AlIrTiW [F-43m]; r2SCAN; formation energy: -0.29 eV/atom
Cu2GeLaSi [I4mm]; r2SCAN+rVV10; formation energy: -0.63 eV/atom
CdNTi2 [Cmcm], in the Zr2CdN lattice; r2SCAN (remark: without LO-TO splitting); highest zone-center phonon: 471 cm-1
NbNiPt2 [Pmmn]; PBEsol (remark: without LO-TO splitting); highest zone-center phonon: 220 cm-1
Zn2As2O7 [C2/m], on the lattice of Mn2As2O7; GW (G₀W₀@r2SCAN); calculated band gap: 4.43 eV
AsBeNa [P-6m2]; PBEsol (remark: doubtful); static dielectric constant: 11.6
W2Ta [Cmcm]; EAM (force field); lowest optical phonon at the zone centre (negative if imaginary): 91.37 cm⁻¹
w-BN [P63mc]; GFN1-xTB (tight binding); calculated smallest direct gap: 9.659 eV [experimental value: BN (hexagonal (h-BN), P63/mmc): smallest direct gap = 6.45 eV (film, doped, 300 K, photocurrent excitation spectroscopy)]
rock-salt ClNa; r2SCAN; mean lattice thermal conductivity at 300 K: 7.172 W/(m K); mean lattice thermal conductivity at 300 K with a single isotope of each element: 7.339 W/(m K) [experimental value: thermal conductivity = 6.4 W/(m K) (300 K)]
Cd2Mg2S3Se [P3m1]; HSE06; volume: 24.9 Å³/atom
Cu6S4Se4SnW [Imm2], under biaxial strain of +1.6% in the (010) plane; LDA (remark: doubtful: the gap is so narrow that the bands may be crossed or inverted); calculated smallest direct gap: 0.142 eV
GeO4Sn [Pmmm]; LDA; lowest optical phonon at the zone centre (negative if imaginary): 94.65 cm⁻¹